Crystal; Symmetry; Case; Functional; Remark; Result; measured
MgZn2F6; P-31m; at 8 GPa; r2SCAN meta-GGA; -; volume 10 Å³/atom; -
Mg₄RbP₂Sb; P4/mmm, #123; -; DFT (PBEsol); doubtful: two programs disagree under PBEsol; Poisson's ratio ν_H in the Hill approximation 0.339; -
ZnTe; P63/mmc; -; OFR2; -; volume 23 Å³/atom; ZnTe (F-43m): volume = 28.22 Å³/atom (diffraction)
V2MoZn; P4/nmm; -; DFT (PBEsol); -; "electronic DOS in a window of about ±0.2 eV centered on the Fermi energy 0.913 states/eV per atom; spin polarisation of the electronic states near the Fermi level 29.45 %; arithmetic mean of the Voigt and Reuss shear moduli 55.13 GPa; Young's modulus (Voigt–Reuss–Hill average) 149.5 GPa; elastic tensor component C11 288.1 GPa; elastic tensor component C12 141.3 GPa"; -
α-Sr2VO4; I4/mmm; -; PET-OMat-S (machine-learned potential); -; softest optical mode frequency at q = 0 (negative if unstable) 121.3 cm^-1; -
NiCo₂Pt₆Mg₃; C2/m, #12; -; r2SCAN meta-GGA; -; ΔH_f -0.5 eV/atom; -
Al₄CoAg₃; P4/mmm, #123; -; r2SCAN+rVV10; -; theoretical bandgap energy 0.0 eV; -
ordered Hf₀.₅Ti₀.₅S₂; P3̄m1, #164; +1.2% biaxial strain parallel to (0001); r2SCAN+D3(BJ); -; volume 21 Å³/atom; -
SnNaCl₃; R3c, #161; -; r2SCAN meta-GGA; -; ε_s 7; -
YZnNiGe2; F222; -; DFT (PBEsol); -; volume 16 Å³/atom; -
ZnSc₂La; P4/mmm, #123; -; r2SCAN meta-GGA; -; ρ_0λ along c 18.57 10⁻¹⁶ Ω m²; -
NbTiN; P31m; -; DFT (PBEsol); -; volume 13 Å³/atom; -
PtMo₃Nb₄; Pmmm, #47; -; DFT (PBEsol); -; softest optical mode frequency at q = 0 (negative if unstable) 92.14 cm^-1; -
LaSrAsS; R3m, #160; -; r2SCAN+D3(BJ)-ATM; -; theoretical direct band gap 1.276 eV; -
MgCs₂ICl₃; Immm, #71; -; PET-OMAD-S (machine-learned potential); -; volume 35 Å³/atom; -
hexagonal SnMn₃; P6₃/mmc, #194; -; v2-sregTM; -; "electronic DOS in a window of about ±0.2 eV centered on the Fermi energy 0.815 states/eV per atom; spin polarisation of the electronic states near the Fermi level -30.33 %; largest atomic spin magnetic moment 3.405 μB"; ordered moment = 3 μB (hexagonal, AB-stacked breathing kagome, for Mn, neutron diffraction)
Au₈Cr; I4/mmm, #139; -; HSE06 hybrid DFT; -; volume 17 Å³/atom; -
corundum V₂O₃; -; -2% biaxial strain parallel to (112̄0); DFT (PBEsol); -; "electronic DOS in a window of about ±0.2 eV centered on the Fermi energy 0.354 states/eV per atom; spin polarisation of the electronic states near the Fermi level 36.32 %; largest atomic spin magnetic moment 0.841 μB; elastic strain energy 10.04 meV/atom; average of the two in-plane principal stresses (tension taken as positive) -8.370 GPa"; unstrained V2O3 (R-3c): ordered moment = 1.2 μB (for V)
NbZrSe₄; I4̄m2, #119; -0.5% uniaxial deformation along [001]; TASK; -; electronic DOS in a window of about ±0.2 eV centered on the Fermi energy 0.374 states/eV per atom; -
CuLa₂Si; Amm2, #38; -; HSE06 hybrid DFT; -; ΔH_f -0.5 eV/atom; -
Sr₃Ca₂BaF₆; C2/m, #12; -; PET-MAD-S 1.6 (machine-learned potential); -; "arithmetic mean of the Voigt and Reuss shear moduli 22.97 GPa; Young's modulus (Voigt–Reuss–Hill average) 58.51 GPa; highest Gamma-point phonon wavenumber of the calculated cell 336.7 cm^-1; E_mix (ref. BaSrF₂ and CaSrF₂, both R3̄m) 13.27 meV/atom; Poisson's ratio ν_H in the Hill approximation 0.274; v_L (polycrystal) 4.622 km/s"; -
Cu₂Y₃; Cmmm, #65; -; SOGGA; -; theoretical bandgap energy 0.0 eV; -
RbScO2; P63/mmc; at 3 GPa; PET-OMAD-S (machine-learned potential); without LO-TO splitting; highest optical phonon frequency at Γ 608 cm^-1; -
Sc₂YS₃; P3̄m1, #164; -; r2SCAN meta-GGA; -; ΔH_f -2.2 eV/atom; -